| crystal | symmetry | case | theory | result | experiment |
|---|---|---|---|---|---|
| BaO3Te | P2_1/m | - | HSE06+D3 | calculated band gap 3.8 eV | optical gap 3.8 eV (from a Tauc plot for direct transitions, at an unstated temperature, by diffuse reflectance, on a powder) |
| TmIr2 | Fd-3m | (100) surface | r2SCAN | work function 4.0 eV | - |
| NdO8RbW2 | C2/c | - | r2SCAN | r2SCAN-calculated ε_inf 4.04 | - |
| InRbTe2 | I4/mcm | - | HSE06 | calculated smallest valence-to-conduction band separation at the same k-point 2.19 eV; calculated Eg^SOC 1.63 eV | - |
| Li2TeO4 | P4122 | - | HSE06 | calculated smallest valence-to-conduction band separation at the same k-point 4.58 eV; density 4.50 g/cc; energy above the convex hull of competing phases -63 meV atom⁻¹ | density 4.48 g/cm³ (tetragonal, distorted inverse spinel, measured density) |
| Sc3In5 | Cmmm | (221) surface | r2SCAN | specific surface energy 0.9 J/m^2 | - |
| CaFe2O4-type O4SrY2 | - | - | HSE06 with spin-orbit coupling where it matters, over all directions | electron effective mass m* 0.77 m₀ | - |
| LaNi3B | Imma | (010) surface, no spin | r²SCAN+rVV10 | specific surface energy 2.0 J/m^2 | - |
| Tl3AgTe2 | P21/c | - | r²SCAN+rVV10 | formation energy per atom -0.3 eV/atom | formation enthalpy -149.1 kJ/mol (298 K, EMF) |
| Zr26FeP27 | Fm-3m | - | PBEsol | density 5.64 g/cc; energy above the convex hull of competing phases 83 meV atom⁻¹; DOS(EF) 0.47 per eV per atom | - |
| (10-10) In3Rh2Sc3 surface | P-62m | - | the study of adsorption in HSE06 (starting from r²SCAN's structures) | O adsorption energy (HSE06) -1.81 eV | - |
| Bi3LaNi4O12 | P1 | - | r²SCAN+U | maximum local magnetic moment 1.66 μ_B; magnetic polarization J 0.00 T; ferromagnetic stabilization energy relative to the lowest competing magnetic order -66 meV per magnetic atom | - |